First-principles data

Crystal & Symmetry & Method & V/N [Å3/atom] & experiment \\
\hline
tetragonal CaB$_2$C$_2$ & I4/mcm & r²SCAN+rVV10 & 10.5 & - \\
γ-Nb4N3 & I4/mmm & r²SCAN+rVV10 & 11.8 & - \\
cubic Hf$_6$Ni$_{16}$Ge$_7$ & Fm$\bar{3}$m & r2SCAN meta-GGA & 13.1 & - \\
monoclinic PbCu$_2$O$_2$ & C2/c & r2SCAN meta-GGA & 15.0 & volume = 15.08 Å³/atom (diffraction) \\
tetragonal Sr$_2$Nb$_5$O$_9$ & P4/mmm & BEEF-vdW & 13.3 & volume = 12.90 Å³/atom (293 K, diffraction) \\
monoclinic barium tellurite & P2$_1$/m & HSE06 hybrid DFT & 18.9 & volume = 18.76 Å³/atom (diffraction) \\
hexagonal Zr$_2$CBi & P6$_3$/mmc & r2SCAN meta-GGA & 18.8 & - \\
Ti3Mo2Si3 & Amm2 & r2SCAN meta-GGA & 14.7 & - \\